According to r2SCAN, MoVB3 (Amm2) (periodic 1/1 multilayer) has a density of 6.768 g/cm³, a mean distance to the nearest neighbour of 1.970 Å, a lattice constant a of 3.029 Å, a lattice constant b of 3.099 Å, a lattice constant c of 18.75 Å and a mean distance from V to its 7 nearest neighbours of 2.295 Å.

At the PBEsol level, orthorhombic PdTi martensite shows a density of states within about 0.4 eV of the Fermi level of 1.177 states/eV per atom.

According to PBEsol, PtNiFeV (P4/mmm) (periodic 2/2 multilayer) (remark: doubtful) has an energy of formation of -0.27 eV per atom.

According to PBEsol, TiZrCo4Si4 (Pmmn) (periodic 2/2 multilayer) has an energy of formation of -0.79 eV per atom.

According to r2SCAN, AuCoCaSiGe (P-4m2) (periodic 4/4 multilayer) (remark: doubtful) has an energy of formation of -0.43 eV per atom.

According to MGGAC, Zn4EuBaSi3Ge (Amm2) (periodic 1/1 multilayer) has a spin polarisation near the Fermi level of 67.36 % and a largest spin moment on one atom of 6.559 μB.

According to PET-OMat-S (machine-learned potential), NiPtCo4 (P6/mmm) has a shear modulus (Hill average) of 72.09 GPa, a Young's modulus (Hill average) of 192.2 GPa, an elastic constant C11 of 337.4 GPa, an elastic constant C12 of 137.4 GPa, an elastic constant C13 of 103.7 GPa and an elastic constant C33 of 359.7 GPa.

According to HISS, Er2B3C2 (Cmmm) has a net moment of 0.89 μB per atom.

According to PET-MAD-S 1.6 (machine-learned potential), Ru3WTi2Ta2 (P4/mmm) (periodic 4/4 multilayer) has a bulk modulus of 179 GPa.

At the SevenNet-l3i5 (machine-learned potential) level, TiZrHf2N2 (Pm) (periodic 1/1 multilayer) shows a bulk modulus of 173 GPa.

According to HSE12s, a 2D slab of zinc tin trioxide (ZnSnO3) (parallel bilayer, O-on-O stacking) (remark: doubtful) has an electron affinity of 6.35 eV.

At the RPA@r2SCAN level, B2 InRh shows an energy of formation of -0.51 eV per atom.

At the vdW-DF-cx level, Hg4Mg2S4TeSe (Cm) shows a theoretical band gap of 0.47 eV.

According to rVV10, WZrSe4 (R3m) (periodic 2/2 multilayer) has a bulk modulus of 44 GPa.

At the MACE-MPA-0 (machine-learned potential) level, MnWO4 (Cmcm) (remark: not the ground state) shows a bulk modulus of 35 GPa. In the lab, MnWO4 (P2/c) shows a bulk modulus of 131 GPa (single crystal, high-pressure single-crystal diffraction of Macavei and Schulz).

At the r2SCAN level, Cu4Ge2Se3S3 (Pmm2) (2 + 2 superlattice) shows a density of states within about 0.4 eV of the Fermi level of 0.145 states/eV per atom.